Zn5(ClO4)(NO3)9 [P1]; r²SCAN+rVV10; volume: 12.3 Å³/atom
Lu2Fe2Ga11 [P4/mmm]; DFT (r2SCAN); volume: 16.7 Å³/atom
CsRbK4O3 [Ama2]; DFT (r2SCAN); volume: 22.7 Å³/atom
AgAsSe2 [R-3m]; r²SCAN+rVV10; volume: 21.1 Å³/atom; vs measured: volume = 22.54 Å³/atom (diffraction)
NaBiF6 [R-3]; DFT (r2SCAN); volume: 15.7 Å³/atom; vs measured: volume = 16.36 Å³/atom (diffraction)
ZrReSi [P-62m]; DFT-PBE; volume: 16.2 Å³/atom
Ba2ThGeO6 [Fm-3m]; hybrid DFT (HSE06); volume: 14.8 Å³/atom
Si6C8N3F15 [P3]; DFT-PBEsol; volume: 14.3 Å³/atom
2H-WSeS [P63mc]; r²SCANh; volume: 20.2 Å³/atom
HfO2 [P4/nmm]; DFT-PBE; volume: 10.5 Å³/atom; vs measured: HfO2 (P21/c): volume = 11.53 Å³/atom (diffraction)
PdBrCl [Pc]; r²SCAN+rVV10; volume: 23.4 Å³/atom
Be3Cd2Si5P10 [C2]; DFT-PBE; volume: 18.7 Å³/atom
CsInHfF6 [P3m1]; hybrid DFT (HSE06); volume: 19.8 Å³/atom
SrCd2I6 [P-3m1]; HSE06+D3; volume: 36.8 Å³/atom
GdPd2Ge2 [I4/mmm]; DFT (r2SCAN); volume: 18.4 Å³/atom
ZrNi4Cu [F-43m]; DFT (r2SCAN); volume: 12.3 Å³/atom
NiMn(PO4)2 [C2/m]; DFT (r2SCAN); volume: 10.2 Å³/atom
K2BaCrCl6 [P-1]; r²SCAN+rVV10; volume: 27.6 Å³/atom
Pb4GdTe5 [C2/m]; r²SCAN+rVV10; volume: 33.9 Å³/atom
KHgSb [P63/mmc]; hybrid DFT (HSE06); volume: 35.4 Å³/atom
RbHg2F6 [Fm-3m]; DFT (r2SCAN); volume: 18.9 Å³/atom
PdSnF8 [Imm2]; r²SCAN+rVV10; volume: 12.5 Å³/atom
Si3ON3H [Pm]; DFT (r2SCAN); volume: 13.5 Å³/atom
CaCuAl2 [Cmcm]; DFT (r2SCAN); volume: 19.2 Å³/atom